{"compound": "orthorhombic Pt₂AlCrO₈", "space_group": "Immm", "method": "DFT (r2SCAN)", "calculated Eg (with SOC) [eV]": 0.00}
{"compound": "hexagonal Y₃CuGeS₇", "space_group": "P6₃", "system": "holes", "method": "HSE06 + SOC", "Seebeck coefficient (1e+18 cm⁻³ doping, 900 K) [uV/K]": 705, "Seebeck coefficient (1e+19 cm⁻³ doping, 900 K) [uV/K]": 506, "Seebeck coefficient (1e+20 cm⁻³ doping, 900 K) [uV/K]": 310, "Seebeck coefficient (1e+21 cm⁻³ doping, 900 K) [uV/K]": 122}
{"compound": "monoclinic GdY₁₅O₂₄", "space_group": "C2", "system": "for T = 600 K", "method": "DFT (r2SCAN)", "third- to second-order force ratio F3/F2 in percent at classical thermal displacements": 20, "percent of heat-carrying phonon scattering due to four-phonon processes": 4, "off-diagonal contribution to lattice thermal conductivity in percent": 16}
{"compound": "YAl3O6", "space_group": "C2/c", "system": "at 300 K", "method": "DFT (r2SCAN)", "third- to second-order force ratio F3/F2 in percent at classical thermal displacements": 13, "percent of heat-carrying phonon scattering due to four-phonon processes": 4, "off-diagonal contribution to lattice thermal conductivity in percent": 8}
{"compound": "tetragonal Mg₂ZnWN₄", "space_group": "I4̄2m", "system": "holes", "method": "r2SCAN + SOC", "maximum PF/τ at room temperature [×10¹⁰ W/(m K² s)]": 27, "maximum PF/τ at 600 K [×10¹⁰ W/(m K² s)]": 52, "maximum PF/τ at 900 K [×10¹⁰ W/(m K² s)]": 62}
{"compound": "CaLaCrMoO6", "space_group": "Pc", "method": "r2SCAN+U and HSE06", "vibrational frequency with the highest IR intensity [cm-1]": 556, "intensity of the strongest infrared line [km/mol]": 1514, "total IR intensity [km/mol]": 11567, "frequency of the highest polar LO mode [cm-1]": 758}
{"compound": "monoclinic Ag₂Ge₃Te₄", "space_group": "C2/m", "method": "r2SCAN and r2SCAN+rVV10", "remark": "has imaginary modes", "high-frequency dielectric constant": 31.6, "RI": 5.62, "birefringence magnitude": 2.381, "below-bandgap Fresnel reflectance": 0.487, "electronic polarizability [Å³ per formula unit]": 51.8, "frequency of the highest polar LO mode [cm-1]": 173}
{"compound": "cubic Y₂Zr₂O₇ (yttrium zirconate)", "space_group": "Fd3̄m", "system": "electron carriers", "method": "r2SCAN + SOC", "Seebeck coefficient (1e+18 cm⁻³ doping, 300 K) [uV/K]": -460, "Seebeck coefficient (1e+19 cm⁻³ doping, 300 K) [uV/K]": -266, "Seebeck coefficient (1e+20 cm⁻³ doping, 300 K) [uV/K]": -102, "Seebeck coefficient (1e+21 cm⁻³ doping, 300 K) [uV/K]": -26}
{"compound": "monoclinic Ca₅As₄P₄", "space_group": "C2/m", "system": "for T = 300 K", "method": "DFT (r2SCAN)", "lattice thermal conductivity (kL) [W/m-K]": 3.4, "lattice thermal conductivity κ_pure of isotopically pure material [W/m-K]": 3.4, "lattice thermal conductivity at a crystallite size of 100 nm [W/m-K]": 2.4, "lattice thermal diffusivity αL [mm²/s]": 2.1, "CV/V [MJ/(m³ K)]": 1.59, "heat-capacity-weighted mean anharmonic linewidth relative to frequency (%)": 2.1}
{"compound": "rhombohedral BaSc₂O(BO₃)₂", "space_group": "R32", "method": "DFT (r2SCAN)", "high-frequency dielectric constant": 2.64, "ionic dielectric constant": 3.76, "RI": 1.62, "birefringence magnitude": 0.007, "below-bandgap Fresnel reflectance": 0.057, "electronic polarizability [Å³ per formula unit]": 17.9}
{"compound": "halite (table salt)", "method": "DFT (r2SCAN)", "remark": "without LO-TO splitting", "highest Γ-point phonon frequency [cm-1]": 174, "experimental value": "NaCl (Fm-3m): highest zone-centre phonon = 164 cm⁻¹ (film, far-infrared transmission)"}
{"compound": "tetragonal CaPtSi₃", "space_group": "I4mm", "method": "DFT (r2SCAN)", "intrinsic resistivity at 300 K [uOhm cm]": 23.0}